Task: estimate the HSE06+D3(BJ) result for CuSn3O4 (No. 107) (remark: not the ground state).
Answer: net magnetization 0.12 Bohr magnetons per atom

Task: estimate the r²SCAN-L result for MoTlBr6 (No. 225).
Answer: net magnetization 0.12 Bohr magnetons per atom

Task: estimate the HSE06 result for CsCrSO6 (No. 149).
Answer: net magnetization 0.11 Bohr magnetons per atom

Task: estimate the PBEsol result for CdCr2VO6 (R3) (+1% uniaxial strain along [11-20]).
Answer: net magnetization 0.70 Bohr magnetons per atom

In experiments on BiFeO3 (perovskite), the saturation moment per atom is 0.01 μB (in a saturating field, 5 K, weak ferromagnetism of canted antiferromagnet, epitaxial film, SQUID magnetometry).
Q: What does r²SCAN0 give for BiFeO3 (P4mm)?
A: The net magnetization is 0.00 Bohr magnetons per atom.

Q: What does BLYP give for CrAu3 (No. 194) (↑↓↑↓ spin order)?
A: The net magnetization is 0.00 Bohr magnetons per atom.

Q: What does HSE06 give for lanthanum manganite (No. 74)?
A: The net magnetization is 0.80 Bohr magnetons per atom.

Q: What does r²SCAN give for Ti6Co5Ir (No. 71)?
A: The net magnetization is 0.45 Bohr magnetons per atom.

As measured, Fe3Ge (P63/mmc) has a net moment of 1.5 μB/atom (by magnetisation measurements).
Q: What does PBEsol give for Fe3Ge (No. 223)?
A: The net magnetization is 1.71 Bohr magnetons per atom.

Q: What does v2-sregTM give for VCo (No. 221) (+3% [111] uniaxial strain, lateral dimensions fixed)?
A: The net magnetization is 0.97 Bohr magnetons per atom.

Q: What does r²SCAN+rVV10 give for PtZrVTe6 (No. 8)?
A: The net magnetization is 0.18 Bohr magnetons per atom.

Q: What does HISS give for CoCuAuNi2 (No. 99) (under biaxial strain of +0.8% in the (001) plane)?
A: The net magnetization is 0.75 Bohr magnetons per atom.